Simulation summary

Tm2S3 (space group #10) was studied in r²SCAN, where its volume equals 28.3 Å³ per atom. Experiment gives Tm2S3 (R-3c) a volume of 24.11 Å³/atom (diffraction).
Within r²SCAN+U, Ni2Sc2O5 (space group P21/c) is found to have a volume of 10.2 Å³ per atom.